tetragonal Pb₄C₃Ge in P-4m2, no. 115, +2% biaxial strain in (001), no Poisson relaxation by DFT-r2SCAN -> average DOS within approximately ±0.2 eV of the Fermi level 0.187 states/eV per atom, mean in-plane stress σ∥ (positive = tensile) 2.920 GPa
monoclinic SnCl₂ in C2/m, no. 12, lattice fixed to that of VCl₂ by r²SCAN0 -> computed bandgap energy 1.83 eV; vs lab value: unstrained SnCl2 (Pnma): band gap = 3.9 eV (300 K, diffuse reflectance)
orthorhombic SrPbZrRuO₆ in Pmmm, no. 47 by DFT-PBEsol -> volume per atom 13.0 Å³ per atom
perovskite KNiF₃ in Pm-3m, no. 221 by DFT-PBEsol (remark: not the ground state) -> density 4.015 g cm⁻³, mean NN distance 2.166 Å, lattice parameter along the a axis 4.000 Å, mean Ni-site bond distance (CN = 6) 2.000 Å; vs lab value: density = 3.99 g/cm³ (perovskite), a = 4.012 Å
Sn₂GeMgO₄, 2D form, uniaxially strained by +0.8% along a shortest lattice vector by DFT-PBEsol -> reciprocal of the direction-averaged inverse hole effective mass 4.025 m₀, strain energy Es 0.186 meV atom⁻¹, in-plane uniaxial stress (+ tensile, − compressive) 0.218 N/m
Ba3ZrSn2O9 in P4/mmm by rigid-ion Morse (force field) (remark: without LO-TO splitting) -> highest phonon wavenumber at q = 0 (without LO–TO splitting) 863 1/cm
monoclinic W₂Mo₂S₇Se in Pm, no. 6, (001) biaxial strain, ε = -2.4% by vdW-DF2 -> reciprocal of the direction-averaged inverse hole effective mass 0.912 m₀
monoclinic GeSiO₄ in P2₁, no. 4, (100) biaxial strain, ε = -1.2% by DFT-HSE06 -> computed minimum direct band gap 5.754 eV
monoclinic PbGe₂SiO₈ in P2, no. 3, lattice fixed to that of SnGe₂SiO₈ by DFT-PBE -> mean NN distance 1.832 Å, mean Pb-site bond distance (CN = 6) 2.133 Å
tetragonal NbFeCo₃Cu₃ in P-4m2, no. 115 by WC -> net spin moment 0.57 Bohr magnetons per atom
beta-Cu₂P₂O₇ in C2/m, no. 12 by DFT (LDA) -> net spin moment 0.15 Bohr magnetons per atom
BiSbTe₃, 2D form, +0.8% in-plane biaxial strain by r²SCAN+rVV10 -> VBM depth below vacuum 5.32 eV
monoclinic ScAl₂BN₄ in Cm, no. 8 by optB88-vdW (remark: doubtful: it includes the strain energy of another functional's geometry) -> ΔEf -1.38 eV atom⁻¹
MgZnNBr in R3m, at 0.5 GPa by PBE+D3(BJ) -> reciprocal of the direction-averaged inverse hole effective mass 0.668 m₀
orthorhombic AgSb₂Au in Cmmm, no. 65, at 1.5 GPa by DFT (LDA) -> distance from antimony to the furthest atom in its first coordination sphere 3.187 Å, relative volume change -1.720 %
wurtzite InN in P6₃mc, no. 186, at 4.5 GPa by DFT-r2SCAN (remark: without LO-TO splitting) -> highest phonon wavenumber at q = 0 (without LO–TO splitting) 595 1/cm; vs lab value: InN (F-43m): highest zone-centre phonon = 457 cm⁻¹ (film, Raman scattering)
tetragonal SrFeO₂ in P4/mmm, no. 123, AFM stacking of FM (001) layers by DFT (LDA) -> net spin moment 0.00 Bohr magnetons per atom
In₂TeSe, 2D form, +0.75% in-plane biaxial strain by PET-OMat-S (machine-learned potential) -> strain energy Es 0.801 meV atom⁻¹, average in-plane stress σ2D (+ tensile, − compressive) 0.428 N/m
TlInS₂-II, +6.75% shear deformation between [0001] and [11-20] by DFT-PBEsol -> strain energy Es 9.032 meV atom⁻¹, shear stress 1.834 GPa
rhombohedral ZrNb₅N₆ in R32, no. 155, (10-10) biaxial strain, ε = +4.5% by DFT-PBEsol (remark: doubtful: the average over energy may be far from the value at the Fermi level itself, and can even change the other way) -> average DOS within approximately ±0.4 eV of the Fermi level 0.289 states/eV per atom
rhombohedral CaGa₂ in R-3m, no. 166 by PET-MAD-S 1.6 (machine-learned potential) -> volume per atom 24.7 Å³ per atom
tetragonal TaVO₅ in I4mm, no. 107 by DFT-PBEsol -> volume per atom 16.9 Å³ per atom; vs lab value: TaVO5 (Pnma): volume = 16.19 Å³/atom (diffraction)
Mn2Au3Ni3 in P-4m2, on the lattice of Mn2Pd3Ni3 by DFT-PBE -> mean NN distance 2.611 Å, mean Au-site bond distance (CN = 12) 2.675 Å
perovskite MgGeO₃ in Pnma, no. 62, ε_[001] = +3%, uniaxial by PBE+D3 -> volume per atom 9.8 Å³ per atom; vs lab value: unstrained MgGeO3 (C2/c): volume = 10.88 Å³/atom (293 K, diffraction)
monoclinic InGa₃Al₃N₇ in Cm, no. 8 by DFT-PBEsol -> ΔEf -0.88 eV atom⁻¹
cubic RuNiAl₂ in Fm-3m, no. 225 by DFT-PBEsol -> volume per atom 12.5 Å³ per atom
tetragonal CoMnSb in I-4m2, no. 119 by PET-OMat-S (machine-learned potential) (remark: not the ground state) -> ΔEf -0.11 eV atom⁻¹
wurtzite MgTe in P63mc by DFT-HSE06 -> computed minimum direct band gap 3.278 eV; vs lab value: band gap = 3.49 eV (β, wurtzite, direct)
rhombohedral ZnZrI₆ in R3, no. 146, +1.5% shear deformation between [11-20] and [1-100] by DFT (LDA) (remark: doubtful) -> electron effective mass 0.54 m₀
rhombohedral MoSTe in R3m, no. 160, (0001) biaxial strain, ε = -1.6% by r²SCAN+D3(BJ) (remark: without LO-TO splitting) -> highest phonon wavenumber at q = 0 (without LO–TO splitting) 424 1/cm
zinc-blende AlP in F-43m, no. 216, ε_[001] = +1.5%, uniaxial by DFT-PBE -> strain energy Es 1.270 meV atom⁻¹, uniaxial stress (tension positive) 1.330 GPa
cubic Co₄N in Pm-3m, no. 221 by DFT-PBE -> average DOS within approximately ±0.2 eV of the Fermi level 1.344 states/eV per atom, electron spin polarization in an energy window around EF -81.47 %, maximum spin magnetic moment on a single atom 1.928 μ_B; vs lab value: Co4N (Pm-3m): ordered moment = 1.75 μB (film, for Co, 17 K, polarised neutron reflectivity at 0.5 T)